1. Mg2Si (P4/nmm), (100) slab, film 4.1 angstroms in thickness: mBEEF ionization energy 3.2 eV
2. Ga4Al2AsSb5 (C2), (100) slab, film 6.4 angstroms in thickness: r²SCAN ionization energy 5.0 eV
3. B4CO4 (I-4), (110) slab, film 16.1 angstroms in thickness: MVS ionization energy 7.3 eV
4. WMoS3Se (Pm), nanosheet, 1 monolayer: LDA (remark: doubtful) ionization energy 6.1 eV
5. GaAlNP (P3m1), (11-20) surface, 5.2 Å film: PBEsol+D3(BJ) ionization energy 5.4 eV
6. BaTiV2O8 (P-3m1), (10-10) slab, film 9.5 angstroms in thickness: HSE06 ionization energy 8.3 eV
7. Zn3Sb2 (P-1), (100) slab, film 8.4 angstroms in thickness: WC ionization energy 4.3 eV
8. Pb2CdSe3 (P-3m1), (10-10) surface, 14.6 Å film: LDA ionization energy 5.0 eV
9. Cu2ZrS3, neutral Cu-on-S antisite (next to 3 Cu and 1 Zr) in a sheet, 36-atom cell: HSE06 (remark: doubtful) ionization energy 4.6 eV
10. Cd2HgSe2Te (Cm), (010) surface, 6.6 Å film: r²SCAN ionization energy 5.6 eV
11. rutile TiO2, (110) slab, film 13.0 angstroms in thickness: SCAN ionization energy 7.8 eV; vs observed: ionisation energy = 8.2 eV ((110) face)
12. K3OBr (P4/mbm), (100) slab, film 14.5 angstroms in thickness: LDA ionization energy 2.0 eV
13. Sn3S4Se2 (R3), sheet, 2 layers: HSE06+D3 (remark: doubtful) ionization energy 6.7 eV
14. LiVSi2O6 (C2/c), (001) slab, film 4.9 angstroms in thickness: PBEsol ionization energy 4.7 eV
15. HgZn2Te3 (Imm2), (010) slab, film 19.7 angstroms in thickness: HSE06 ionization energy 5.4 eV
16. MgCd4Se2Te3 (R3m), (11-20) slab, film 4.5 angstroms in thickness: PBEsol ionization energy 5.6 eV
17. MgZn2WN4 (I-42m), (100) surface, 4.7 Å film: N12 ionization energy 5.1 eV
18. NaZnAsO4 (I-4), (100) slab, film 7.7 angstroms in thickness: r²SCAN ionization energy 7.4 eV
19. CaLa2ZrO6 (R-3), (11-20) slab, film 11.9 angstroms in thickness: r²SCAN ionization energy 5.5 eV
20. Zr2Se3Te (Cc), sheet, 2 layers: LDA ionization energy 5.4 eV
21. MgSb2F8, neutral vacancy on the F sublattice (VF) (site 3 of 3) in a sheet, 33-atom simulation cell: PBEsol (remark: doubtful) ionization energy 4.9 eV
22. InAl4Sb5 (I-4), (100) slab, film 9.8 angstroms in thickness: r²SCAN ionization energy 4.8 eV
23. Mn2GeSe4 (I-42m), (101) surface, 5.1 Å film: PBEsol (remark: not the ground state) ionization energy 5.1 eV
24. InAlSe2 (Cc), (010) slab, film 8.7 angstroms in thickness: LDA ionization energy 5.4 eV